{"compound": "Ga2Sr3As4", "space_group": "C2/c", "method": "r2SCAN+rVV10", "net magnetization [Bohr magnetons per atom]": 0.00}
{"compound": "Na4O3", "space_group": "P2/m", "method": "DD-r2SCANH", "computed band gap [eV]": 5.21}
{"compound": "AlCs2H5", "space_group": "P4/mmm", "method": "HSE06", "computed smallest valence-to-conduction band separation at the same k-point [eV]": 3.67}
{"compound": "ordered Cs0.5Li0.5CdBi", "space_group": "P-3m1", "method": "r2SCAN", "net magnetization [Bohr magnetons per atom]": 0.00}
{"compound": "LuRb3Ge3O9", "space_group": "C2221", "method": "r2SCAN", "remark": "without LO-TO splitting", "highest-frequency Γ mode without LO–TO splitting [cm⁻¹]": 919}
{"compound": "ZrSc2S4", "space_group": "P4/mmm", "method": "r2SCAN", "spectrally averaged (700–1350 nm) volume-normalised absorption of a small nanosphere in water [μm² per μm³]": 24.3, "spectrally averaged (400–700 nm) volume-normalised absorption of a small nanosphere in water [μm² per μm³]": 13.1}
{"compound": "AlScCO", "space_group": "P63mc", "method": "r2SCAN", "E_form [eV/atom]": -1.93}
{"compound": "PtNb6Hf", "space_group": "P4mm", "method": "r2SCAN", "computed band gap [eV]": 0.00}
{"compound": "TcTaHf", "space_group": "Cmcm", "method": "r2SCAN", "computed band gap [eV]": 0.00}
{"compound": "ZnYSi", "space_group": "P63/mmc", "method": "r2SCAN, from the optical spectrum", "intraband plasma frequency [eV]": 4.36}
{"compound": "Al2TcSc", "space_group": "Fm-3m", "method": "r2SCAN", "volume per atom [Å³ per atom]": 15.8}
{"compound": "Cu2BiLaS4", "space_group": "Pm", "method": "r2SCAN", "density [g/cc]": 5.65, "ΔE vs. competing phases [meV atom⁻¹]": 61, "energy of cohesion [eV/atom]": 4.19}
{"compound": "CaPtP", "space_group": "P63/mmc", "method": "r2SCAN", "net magnetization [Bohr magnetons per atom]": 0.00}
{"compound": "TaSeS", "space_group": "P63mc", "system": "wavelength: 633, thickness: 200", "method": "r2SCAN", "smallest principal value of ħω_p [eV]": 0.26, "second-highest principal plasma energy divided by the highest": 1, "reflectivity at 633 nm [%]": 24, "−ε1/ε2 at 633 nm": 0.00, "L*": 54, "a*": 5}
{"compound": "PtLi2H2", "space_group": "Immm", "method": "r2SCAN, harmonic", "softest optical mode frequency at the Γ point (r2SCAN, negative for an unstable mode) [cm⁻¹]": 286, "max. phonon frequency at q = 0 (r2SCAN, without NAC) [cm⁻¹]": 2117, "softest cell-doubling zone-boundary phonon in r2SCAN (imaginary frequencies given as negative) [cm⁻¹]": 47, "phonon ω_min (r2SCAN, negative if imaginary, else 0) [cm⁻¹]": 0, "highest lattice vibrational frequency from the r2SCAN meta-GGA [cm⁻¹]": 2117, "centre of gravity of the r²SCAN vibrational density of states [cm⁻¹]": 574}
{"compound": "SrWO4 (strontium tungsten oxide)", "space_group": "P4/nbm", "experiment": "SrWO4 (I41/a): formation enthalpy -2.832 eV/atom (298 K, Barin's thermochemical tables)", "method": "HSE06", "E_form [eV/atom]": -2.64}
{"compound": "AlGaYb", "space_group": "P-3m1", "method": "r2SCAN", "electrical resistivity of a square nanowire 8 nm wide at room temperature (r2SCAN) [uOhm cm]": 37.5}
{"compound": "LaFe2P2", "space_group": "I4/mmm", "method": "r2SCAN, from the Fermi surface", "mean free-carrier plasma frequency ωpl [eV]": 2.03}
{"compound": "GaCaBr3", "space_group": "R-3", "method": "vdW-DF3-opt2", "computed smallest valence-to-conduction band separation at the same k-point [eV]": 3.15}
{"compound": "Al3CaGe", "space_group": "I4mm", "method": "r2SCAN", "α_sol (flat surface) [%]": 40, "−ε1/ε2 at 250 nm": 1.39, "reflectivity at 250 nm [%]": 69, "T_vis (daylight, 10 nm thick film) [%]": 16}
{"compound": "Sc2(CN2)3 (scandium carbodiimide)", "space_group": "C2/m", "system": "gap: HSE06, wavelength: 589, thickness: 500", "method": "r2SCAN with independent particles and HSE06's gap, where absorption reaches 1 per μm", "remark": "by direct transitions alone, 0.34 eV above the indirect gap", "E(α = 1 μm⁻¹) [eV]": 4.37}
{"compound": "K2AuSb", "space_group": "Cmcm", "method": "r2SCAN+rVV10", "lowest zone-center optical phonon frequency [cm⁻¹]": 36, "maximum zone-center phonon frequency with LO-TO splitting [cm⁻¹]": 191}
{"compound": "B2 cobalt monoaluminide", "space_group": "Pm-3m", "experiment": "resistivity 14 μΩ cm (295 K)", "method": "PBEsol", "bulk resistivity at room temperature [uOhm cm]": 3.8}
{"compound": "RhCoLi2S4", "space_group": "P-3m1", "system": "temperature: 300, bands: hse06, carriers: holes, doping: 19", "method": "perturbation theory (r2SCAN)", "electronic contribution to the dielectric constant as entered in AMSET": 12.0}